{"formula": "Pb3Hg4STe6", "sg": "R3m", "case": "on the lattice of Cd3Hg4STe6", "xc": "DFT (PBEsol)", "remark": "doubtful: a control may not isolate what it is meant to, or may not be quite as described", "theoretical bandgap [eV]": 0.00}
{"formula": "cubic MnCo₂Zn", "sg": "Fm-3m", "xc": "hybrid DFT (HSE06)", "theoretical bandgap [eV]": 0.00}
{"formula": "tetragonal HfWO₄", "sg": "P4/nmm", "xc": "hybrid DFT (HSE06)", "theoretical bandgap [eV]": 0.00}
{"formula": "Pd2TeSe3", "sg": "Pc", "case": "-1.5% biaxial strain in the (010) plane", "xc": "rev-vdW-DF2", "theoretical bandgap [eV]": 0.00}
{"formula": "monoclinic Ta₂O₅", "sg": "C2/m", "observed": "Ta2O5 (phase not stated): band gap 4.2 eV (300 K)", "xc": "DD-RSH-CAM", "theoretical bandgap [eV]": 6.25}
{"formula": "rhombohedral Au₆Si", "sg": "R-3m", "xc": "hybrid DFT (HSE06)", "theoretical bandgap [eV]": 0.00}
{"formula": "monoclinic Cs₄ZnCdSb₂H₂", "sg": "Pm", "case": "uniaxial strain ∥ [001]: +1%, transverse dimensions constant", "xc": "SCAN+rVV10", "theoretical bandgap [eV]": 1.37}
{"formula": "trigonal Sn₃Se₂Te₄", "sg": "P-3m1", "xc": "HSEsol+SOC", "theoretical bandgap [eV]": 0.00}
{"formula": "tetragonal Ru₇Al", "sg": "I4/mmm", "xc": "hybrid DFT (HSE06)", "theoretical bandgap [eV]": 0.00}
{"formula": "TiSHCl", "sg": "R3m", "case": "-0.8% biaxial strain in the (0001) plane", "xc": "B1WC", "theoretical bandgap [eV]": 2.26}
{"formula": "ilmenite-type MgGeO₃", "sg": "R-3", "case": "ordering with R-3 symmetry, 25% of pairs unlike", "observed": "MgGeO3 (Pbca): optical gap 5.68 eV (polycrystal, 295 K, diffuse reflectance)", "xc": "hybrid DFT (HSE06)", "theoretical bandgap [eV]": 6.01}
{"formula": "monoclinic TaNb₃Pt₄Si₄", "sg": "Pm", "xc": "DFT (r2SCAN)", "theoretical bandgap [eV]": 0.00}